Simulation summary

SOGGA11 run on Co3Sc4 [R-3m] finished: electronic DOS in a window of about ±0.2 eV centered on the Fermi energy = 0.727 states/eV per atom
AM05 run on Rb2TlCl5 [I4mm] finished: k at 193 nm = 0.211, long-wavelength index of refraction (isotropic average) = 1.646
HSE run on Cs2SiS3 [C2/m] finished: minimum first-shell distance around S = 2.071 Å, largest S–ligand distance in the first coordination shell = 2.198 Å
HSE06+D3(BJ) run on TiV2SnS8 [P2/m] finished: formation enthalpy = -1.0 eV per atom
rVV10 run on Pt2SnS3Se3 [P3m1], (0001) in-plane biaxial strain of -1.6% finished: electron effective mass m* = 0.48 m_e
GGA-PBEsol run on Ag4ScGaB2S8 [C2] (remark: doubtful) finished: electron effective mass m* = 0.24 m_e
LDA run on Zn2Ni5Cu [I4/mmm] finished: electronic DOS in a window of about ±0.2 eV centered on the Fermi energy = 1.118 states/eV per atom, highest spin moment of any atom = 0.000 Bohr magnetons
MACE-MPA-0 (machine-learned potential) run on FeTi3Hf2 [R-3m] finished: incompressibility = 137 GPa
PET-MAD-S 1.6 (machine-learned potential) run on ZnAg2Au3 [Cmmm], -0.5% [100] uniaxial strain finished: energy relative to the unstrained structure = 0.066 meV/atom, uniaxial stress (+ tensile, − compressive) = -0.245 GPa
GGA-PBEsol run on KAl6 [Pm-3m] finished: formation enthalpy = 0.4 eV per atom
HSE run on Fe6Cu3PdIr2 [P4/mmm] finished: electronic DOS in a window of about ±0.4 eV centered on the Fermi energy = 0.500 states/eV per atom, electron spin polarization in an energy window around EF = -34.76 %, highest spin moment of any atom = 3.301 Bohr magnetons
rev-vdW-DF2 run on W3MoSe6Te2 [Pmm2], +6.75% shear strain between [010] and [001] finished: calculated electronic band gap = 0.8 eV
r²SCAN+rVV10 run on TiMoSe4 [C2/m] finished: formation enthalpy = -0.9 eV per atom
MGGAC run on AuSbO2 [C2/m] finished: directional harmonic mean hole mass ⟨1/mh*⟩⁻¹ = 2.574 m_e
PET-OMat-S+D3(BJ) (machine-learned potential) run on GaIn3N4 [I-42m] finished: incompressibility = 136 GPa
GGA-PBEsol run on Ba2Sb2O7 [C2/m] finished: formation enthalpy = -2.0 eV per atom
r²SCAN+rVV10 run on WMgS4 [P2/c] (remark: doubtful: the gap is so narrow that the bands may be crossed or inverted) finished: calculated electronic band gap = 0.0 eV
GGA-PBEsol run on Mo15Sn2Se19 [R-3c], -2% biaxial strain in the (0001) plane finished: energy relative to the unstrained structure = 3.703 meV/atom, mean biaxial stress (tension positive) = -1.408 GPa
r²SCAN+rVV10 run on Sc3YN2 [P63/mmc] finished: electronic DOS in a window of about ±0.4 eV centered on the Fermi energy = 0.723 states/eV per atom
GGA-PBEsol run on MnCo2Ge [Fm-3m], +1% biaxial strain in the (111) plane finished: electronic DOS in a window of about ±0.2 eV centered on the Fermi energy = 0.326 states/eV per atom, ⟨vF⟩ = 4.963 10⁵ m/s, electron spin polarization in an energy window around EF = 96.90 %, highest spin moment of any atom = 2.996 Bohr magnetons, energy relative to the unstrained structure = 3.220 meV/atom, mean biaxial stress (tension positive) = 4.470 GPa; vs experiment: unstrained MnCo2Ge (Fm-3m): ordered moment = 3.25 μB (for Mn, XMCD)
GGA-PBEsol run on AgYSe2 [C2/m], (100) in-plane biaxial strain of -1.5% finished: directional harmonic mean hole mass ⟨1/mh*⟩⁻¹ = 0.314 m_e, energy relative to the unstrained structure = 3.498 meV/atom, mean biaxial stress (tension positive) = -1.389 GPa
MACE-MPA-0 (machine-learned potential) run on PtNiFe8Mn4 [C2] finished: cell volume per atom = 12 Å3/atom
r²SCAN run on CdAg2GeS3Te [P1] finished: cell volume per atom = 25 Å3/atom
HSE06+D3 run on SnO [Cmce], at 4 GPa finished: a = 4.492 Å, b lattice parameter = 4.963 Å, unit-cell parameter c = 11.44 Å, density = 7.015 g/cm3, average nearest-neighbor distance = 2.127 Å, minimum first-shell distance around Sn = 2.127 Å; vs experiment: SnO (P4/nmm) at ambient pressure: density = 6.45 g/cm³ (given as specific gravity)